DFT results

F6 Ti1 Tl2 (P-3m1) | GGA-PBEsol | V/N 15.9 A^3/atom
Ca1 O6 Pb1 Ti2 (I-42m) | SevenNet-l3i5+D3(BJ) (machine-learned potential) | V/N 11.7 A^3/atom
Al1 As2 In1 (P3m1) | GGA-PBEsol | V/N 25.4 A^3/atom
Cs2 Ga9 Rb1 (I-4m2) | PET-OMat-S (machine-learned potential) | V/N 26.8 A^3/atom
Ge4 S5 Se3 (Cm) | SevenNet-l3i5 (machine-learned potential) | V/N 21.6 A^3/atom
Ni5 Y1 (P6/mmm) | GGA-PBE | V/N 13.8 A^3/atom; vs measured: volume = 13.58 Å³/atom (diffraction)
L11 NiCu | GGA-PBEsol | V/N 10.8 A^3/atom
rock-salt calcium oxide | SCAN | V/N 13.8 A^3/atom; vs measured: volume = 13.97 Å³/atom (293 K, diffraction)
Br1 I5 Rb2 Si1 (I4mm) | GGA-PBEsol | V/N 37.7 A^3/atom
niobium pentoxide (P2/m) | GGA-PBEsol | V/N 13.7 A^3/atom; vs measured: Nb2O5 (C2/c): volume = 11.91 Å³/atom (diffraction)
Al1 B3 N4 (P63mc) | GGA-PBE | V/N 7.1 A^3/atom
tetragonal NaTaO3 (P4/mbm) | GGA-PBEsol | V/N 11.9 A^3/atom; vs measured: NaTaO3 (Pnma): volume = 11.74 Å³/atom (diffraction)
Co6 Ge3 Ni2 Si1 (Pm) | GGA-PBEsol | V/N 11.0 A^3/atom
bismuth (Im-3m) | PET-OMat-S (machine-learned potential) | V/N 32.5 A^3/atom; vs measured: Bi (R-3m): volume = 35.38 Å³/atom (diffraction)
Ge1 Pb1 Se2 (Pmn21) | rVV10 | V/N 27.9 A^3/atom
hexagonal YH3O3 | SevenNet-0 (machine-learned potential) | V/N 8.9 A^3/atom; vs measured: volume = 8.59 Å³/atom (diffraction)
Rh2S3 (R-3c) | GGA-PBEsol | V/N 16.1 A^3/atom; vs measured: Rh2S3 (Pbcn): volume = 15.54 Å³/atom (diffraction)
N2 Ta1 W1 (Imm2) | r²SCAN | V/N 10.5 A^3/atom
Zr2HfNbO8 (I-42m) | SevenNet-0 (machine-learned potential) | V/N 11.5 A^3/atom
Al1 In2 P3 (Imm2) | GGA-PBE | V/N 24.4 A^3/atom
Ge2 Ni1 Pd1 (P21/m) | GGA-PBE | V/N 15.2 A^3/atom
Ge1 Sn3 (P-4m2) | GFN1-xTB (tight binding) | V/N 31.1 A^3/atom
Na2 Nb1 O6 Ta1 (Fm-3m) | r²SCAN | V/N 12.3 A^3/atom
Al1 As4 In4 P1 (Imm2) | r²SCAN | V/N 26.7 A^3/atom